With HSE06@PBE, we obtain for N substituting for O in rutile SnO2 (space group P42/mnm) (under +2% of biaxial strain in the (001) plane, 1 in 16) a calculated widest gap near the Fermi level of 2.657 eV, a calculated gap between filled and empty levels of 2.657 eV, a net spin moment of the cell of 1 μB and a largest spin moment on one atom of 0.309 μB. Experiment gives undoped SnO2 (rutile, P42/mnm) a band gap of 3.8 eV (powder, UV-vis-NIR diffuse reflectance).

Calculations on a 2D form of Se4TaW (space group C2/m, #12) (1 layer) with PBE+D3(BJ) yield a work function of 5.3 eV.

Calculations on Hf2S6Zr (space group C2/m, #12) with SevenNet-l3i5+D3(BJ) (machine-learned potential) yield a bulk modulus of 45 GPa.

With WC, we obtain for Y_Ca (next to 1 Ca, 12 Mg and 3 Sr) in ordered Sr0.25Ca0.75Mg2 (space group P3m1, #156) (1 in 9) (remark: doubtful: it includes the strain energy of another functional's geometry) a substitution energy of 0.3 eV.